YSc$_{2}$Ga$_{2}$N$_{5}$ (No. 44); r²SCAN+D3(BJ); volume 11.3 Å³ per atom
Ni2ScIn (Fm-3m); LDA; volume 14.2 Å³ per atom
AgTaO3 (R-3c); PBEsol; volume 12.0 Å³ per atom [observed: AgTaO3 (R3c): volume 12.10 Å³/atom (diffraction)]
Ru2IrNi (P2/m), at 10 GPa; LDA; volume 12.4 Å³ per atom
β-brass (CuZn) (Pm-3m); PET-OMat-S (machine-learned potential); volume 13.0 Å³ per atom [observed: volume 12.77 Å³/atom (diffraction)]
In$_{2}$Al$_{2}$NSb$_{3}$ (No. 160); PBE; volume 28.1 Å³ per atom
InTi2S4I (P4/mmm); PBE; volume 27.2 Å³ per atom
Na2PtO6 (R-3); PET-OMat-S (machine-learned potential); volume 11.9 Å³ per atom
SrPbNb$_{2}$O$_{6}$ (No. 123); MACE-MPA-0 (machine-learned potential); volume 13.7 Å³ per atom
ScVSi$_{2}$ (No. 31); LDA; volume 14.7 Å³ per atom
MoReSe$_{4}$ (No. 187); rev-vdW-DF2; volume 20.7 Å³ per atom
Nb (Im-3m); PBE; volume 18.1 Å³ per atom [observed: volume 17.98 Å³/atom (diffraction)]